Computed values

Formula  Space group  Case  Theory  Remark  Result  expt.
Cu2MnIn  Fm-3m  -  HSEsol  -  net magnetic moment μ 1.1 μB/atom  saturation moment per atom = 1 μB (moment per Mn)
C15 Cu2Mg  -  -  PET-MAD (a learned potential that was trained on r²SCAN), at its own relaxed structure and not DFT's  -  V/N 14 Å³ per atom  volume = 14.42 Å³/atom (diffraction)
monoclinic LaPO4  -  on the r2SCAN structure  mTASK  -  theoretical direct band gap 6.20 eV  band gap = 8.7 eV
orthorhombic PdS2  Pbca  -  LAK  -  formation energy from the elements -0.4 eV per atom  formation enthalpy = -81.2 kJ/mol (298 K)
Y5Si3  P63/mcm  -  r²SCANh  -  formation energy from the elements -0.8 eV per atom  -
Tl2TeI6  P21/c  on the r2SCAN+rVV10 structure  PBEsol-1/2  -  theoretical direct band gap 2.30 eV  optical gap = 1.47 eV (optical)
Be3Mn4Si3O12S  P-43n  -  LAK  in its own antiferromagnetic order  net magnetic moment μ 0.0 μB/atom  -
rock-salt RbI  Fm-3m  -  vdW-DF3-opt2  -  formation energy from the elements -1.5 eV per atom  formation enthalpy = -328.7 kJ/mol (298 K)
calcite-type FeCO3  -  -  revPBE+D3  D3 may have made this false  V/N 10 Å³ per atom  volume = 9.75 Å³/atom (diffraction)
Tl2TeBr6  P4/mnc  -  LAK  -  theoretical direct band gap 2.49 eV  optical gap = 2.06 eV (optical)
anti-CdCl2-type Y2C  -  -  MS2  -  theoretical band gap Eg 0.0 eV  band gap = 0 eV (metallic, no gap)
beta-AlNi  -  -  revTPSS  -  elastic constant C33 229 GPa; elastic constant C44 133 GPa; elastic constant C66 133 GPa  C44 = 112 GPa (B2, single crystal, 298 K)
zinc-blende GaAs  -  -  optB88-vdW  -  TO phonon wavenumber at the Brillouin zone centre 252 cm⁻¹  zone-centre TO phonon = 267 cm⁻¹ (zincblende, neutron scattering)
Ca2AlNbO6  P21/c  -  revPBE+D3  -  formation energy from the elements -3.0 eV per atom  -
hexagonal MgB2  -  -  r²SCAN0  -  elastic constant C33 305 GPa; elastic constant C44 81.1 GPa; elastic constant C66 194 GPa  -
Ni3P  I-4  -  r²SCAN+D4  -  bulk modulus B 225 GPa  bulk modulus = 195 GPa (schreibersite, 298 K, isothermal, third-order Birch-Murnaghan fit, powder and single-crystal data, synchrotron XRD compression)